{"formula": "triclinic ScPS2Se2", "sg": "P1", "xc": "DD-r2SCANH", "theoretical E_g [eV]": 2.05}
{"formula": "tetragonal FePdAl2", "sg": "P4/mmm", "xc": "HSE", "theoretical E_g [eV]": 0.00}
{"formula": "rhombohedral Sr2PtNiO6", "sg": "R-3", "xc": "HSE", "theoretical E_g [eV]": 0.67}
{"formula": "cubic ZrNi4Sb", "sg": "F-43m", "xc": "HSE", "theoretical E_g [eV]": 0.00}
{"formula": "TiPd2", "sg": "I4/mmm", "case": "+1.5% uniaxial strain along [100]", "xc": "HSE", "theoretical E_g [eV]": 0.00}
{"formula": "hexagonal Hf3Co2Ga3", "sg": "P-62m", "xc": "GGA-PBEsol", "theoretical E_g [eV]": 0.00}
{"formula": "rhombohedral N (elemental nitrogen)", "sg": "R-3c", "xc": "DSH", "theoretical E_g [eV]": 15.02, "expt.": "N2 (Pa-3): optical gap = 8.5 eV (film, 6 K, VUV absorption)"}
{"formula": "monoclinic Ca4NiPd3Zn2", "sg": "C2", "xc": "HSE", "theoretical E_g [eV]": 0.00}